MgZnSi2O6 (R3) was studied in r²SCAN, where its ΔE_f equals -2.67 eV atom⁻¹.
Within PET-MAD-S 1.6 (machine-learned potential), InTe (F-43m) is found to have a volume per atom of 41.4 Å^3/atom. As measured, InTe (Fm-3m) has a volume of 29.22 Å³/atom (diffraction).
Within r²SCAN, Sn3Si4C5Ge2 (Cm) is found to have an a of 13.30 Å, a b of 3.178 Å, a lattice parameter c of 10.05 Å, a theoretical density of 5.272 g/cm^3, a mean NN distance of 2.039 Å and a β angle of the conventional unit cell of 92.05 deg.
cesium cobalt bromide (Cs3CoBr5) (I4/mcm) (+2% biaxial strain in the (001) plane) was studied in GGA-PBE, where its total magnetic moment per atom equals 0.33 Bohr magnetons per atom.
Within GGA-PBEsol, Ta4OsFe2Ir (R-3m) (-2.4% uniaxial strain along [0001]) is found to have a total magnetic moment per atom of 0.44 Bohr magnetons per atom.
Ti8CN3 (P2/m) (+4.5% uniaxial strain along [010]) was studied in r²SCAN, where its maximum distance from C to its first-shell neighbors equals 2.138 Å and its ⟨ε_⊥⟩ equals -0.926 %.
Within PBE+D3(BJ), Ir2ClBr5 (Amm2) (remark: doubtful) is found to have a m_e* of 1.33 m0.
HgMgSeTe (R3m) (+6.75% shear strain between [11-20] and [0001]) was studied in LDA, where its calculated energy band gap equals 0.29 eV.
scandium nickel phosphide (ScNiP) (F-43m) was studied in LDA, where its volume per atom equals 14.3 Å^3/atom.
Zn2GaAl3O8 (Cm) (-4.5% biaxial strain in the (010) plane) was studied in LDA, where its a equals 16.19 Å, its b equals 3.232 Å, its lattice parameter c equals 5.071 Å, its theoretical density equals 5.153 g/cm^3, its mean NN distance equals 1.844 Å and its shortest Ga nearest-neighbour distance equals 1.811 Å.
Within HSEsol, Zr3GeO8 (Cm) is found to have a calculated energy band gap of 5.30 eV.
Within WC, Mg7Mn (Fm-3m) (remark: not the ground state) is found to have a total magnetic moment per atom of 0.45 Bohr magnetons per atom.